GaB5Sb5As (No. 8); GGA-PBE; E_mix (ref. GaB5As6 and GaB5Sb6, both Cm): 18.13 meV/atom
scandium cobalt carbide Sc3CoC4 (No. 71), (010) surface, 8.6-Å-thick slab; GGA-PBEsol; theoretical VBM–CBM gap: 0.0 eV; vs lab value: bulk Sc3CoC4 (Immm): band gap 0 eV (a metal, no gap)
antimony tritelluride (Sb2Te3) (No. 166), sheet, 3L; r2SCAN+rVV10; EA: 4.3 eV
wurtzite AlP (P63mc), (11-20) surface, 9.7 Å film; LDA; EA: 4.2 eV
Ga4PAs3 (No. 38), neutral point defect V(Ga) (next to 4 As), supercell of 32 atoms; GGA-PBEsol; theoretical widest band gap in the vicinity of the Fermi level: 0.479 eV; theoretical occupied-unoccupied gap: 0.000 eV; vs lab value: Ga4PAs3 (alloy, F-43m): band gap 1.72 eV (film, photoluminescence)
potassium platinum carbide K2PtC2, (11-20) film, film thickness ~10 Å, plane indexed on the ordered lattice, Na replacing the outermost K atoms; HSE06@PBE; EA: 2.7 eV
tantalum niobium carbide Ta2Nb2C3 (No. 160), point defect Mn(Nb) (3-fold site), 1/8 substitution; GGA-PBEsol; D(E) averaged from about 0.4 eV below to about 0.4 eV above E_F: 0.393 states/eV per atom; spin polarization around the Fermi energy: 3.77 %; net spin magnetic moment per cell: 2.021 Bohr magnetons; largest local magnetic moment (spin contribution): 2.068 Bohr magnetons
molybdenum rhenium sulfide Mo3ReS8 (No. 25), neutral point defect V(S) (site 3 of 4), 24-atom cell, μ_i = μ_i(pure element); PET-OMat-S (machine-learned potential) (remark: doubtful: it includes the strain energy of another functional's geometry); E_form: 2.6 eV
Fe2PtPd (Pmmm); EAM (force field); min. optical phonon freq. at Γ (imag. as negative): 81.71 cm-1
zincblende aluminium arsenide (No. 216); GGA-PBEsol; ω_max(Γ) of the simulation cell: 382.7 cm-1
Co3Se4 (C2/m), (001) surface, 5.3 Å film; GGA-PBEsol; average nearest-neighbor distance ⟨d_NN⟩: 2.181 Å; vertical distance between the film's topmost and bottommost nuclei: 4.427 Å; shortest interatomic distance d_min: 2.141 Å
(010)-oriented GaAl5P2As4 surface (No. 8), 12.0-Å-thick slab; HSE06@PBE; EA: 4.0 eV
WMoO6 (Pmn21), sheet, 1 layer; GGA-PBE (remark: doubtful); EA: 7.1 eV
chalcopyrite CaGeN2, point defect B(Ge), 1/8 substitution; GGA-PBEsol; a-axis lattice constant: 5.326 Å; unit-cell edge length c: 7.150 Å; doped-site bond distance d_avg, averaged over the 4 nearest neighbours: 1.612 Å; lattice volume change on a per-atom basis: -2.547 %
PdNi5 (C2/m); GGA-PBEsol; D(E) averaged from about 0.2 eV below to about 0.2 eV above E_F: 1.630 states/eV per atom; spin polarization around the Fermi energy: -79.22 %; largest local magnetic moment (spin contribution): 0.725 Bohr magnetons
InGaAsSb (R3m), (11-20) surface, 6.5 Å film; GGA-PBE; EA: 4.5 eV
(11-20)-oriented Ba2PCl surface (No. 166), 9.2-Å-thick slab; GGA-PBEsol; valence band maximum below the vacuum level: 3.0 eV
barium silver arsenide BaAgAs (No. 194), (11-20) surface, 9.1-Å-thick slab; r²SCAN; EA: 2.7 eV
Na2TaNbO6 (P4/mmm); LDA; E_mix (ref. NaTaO3 and NaNbO3, both Pm-3m): 0.247 meV/atom
(001)-oriented α-magnesium dihydride surface, 9.0-Å-thick slab; GGA-PBEsol; theoretical VBM–CBM gap: 3.3 eV
Na3AgIn2 (Fd-3m); r²SCAN; a-axis lattice constant: 13.64 Å; vs lab value: a = 13.714 Å (diffraction)
iridium cobalt silicide IrCoSi2 (No. 4); PET-OMat-S (machine-learned potential) (remark: without LO-TO splitting); top zone-centre optical mode: 412 cm-1
MgRh intermetallic, (110) film, approximately 11 Å thick, with Au on the outermost Rh sites; GGA-PBEsol; work function Φ: 4.2 eV
zinc cadmium indium oxide ZnCdIn4O8 (No. 216); r²SCAN; average volume per atom: 13 A^3/atom